{"compound": "BaPbMoWO8", "space_group": "No. 82", "method": "r2SCAN", "formation energy [eV per atom]": -2.44}
{"compound": "YAlIn2N4", "space_group": "No. 65", "method": "PBE", "formation energy [eV per atom]": -0.44}
{"compound": "BaFeNiAl9", "space_group": "P-6m2", "method": "PBEsol", "formation energy [eV per atom]": -0.39}
{"compound": "WVSeS3", "system": "sheet", "method": "PET-OMat-S (machine-learned potential)", "formation energy [eV per atom]": -0.81}
{"compound": "LaCuCoGe2", "space_group": "No. 119", "method": "PBEsol", "formation energy [eV per atom]": -0.56}
{"compound": "α-quartz SiO2", "space_group": "P3221", "method": "PBE", "formation energy [eV per atom]": -2.78, "measured": "formation enthalpy -911 kJ/mol (α-quartz, 298 K)"}
{"compound": "theta-Al2Cu", "method": "LDA", "remark": "doubtful: it includes the strain energy of another functional's geometry", "formation energy [eV per atom]": -0.19, "measured": "formation enthalpy -40.2 kJ/mol (θ)"}
{"compound": "3R-TaS2", "space_group": "R3m", "method": "LDA", "formation energy [eV per atom]": -1.24, "measured": "TaS2 (phase not stated): formation enthalpy -354 kJ/mol, or -1.223 eV/atom (298.15 K)"}
{"compound": "NiSnBr6", "space_group": "No. 146", "method": "rev-vdW-DF2", "formation energy [eV per atom]": -0.79}
{"compound": "ScAu2", "space_group": "No. 139", "method": "PET-OMAD-S (machine-learned potential)", "formation energy [eV per atom]": -0.85, "measured": "formation enthalpy -250.2 kJ/mol (high-temperature direct synthesis calorimetry)"}
{"compound": "ScInO3", "space_group": "No. 161", "method": "LDA", "formation energy [eV per atom]": -2.91}
{"compound": "In5GaPSb5", "space_group": "Cm", "method": "WC", "formation energy [eV per atom]": -0.07}
{"compound": "Na2O6IBr", "space_group": "P21", "method": "PBE", "remark": "doubtful: it includes the strain energy of another functional's geometry", "formation energy [eV per atom]": -0.73}
{"compound": "Ru2GaP", "space_group": "No. 4", "method": "PET-OMAD-S (machine-learned potential)", "formation energy [eV per atom]": -0.49}
{"compound": "ScGa3Al2N6", "space_group": "No. 8", "method": "PBEsol", "formation energy [eV per atom]": -1.05}
{"compound": "SiGeC2", "space_group": "No. 8", "method": "PBEsol", "formation energy [eV per atom]": 0.04}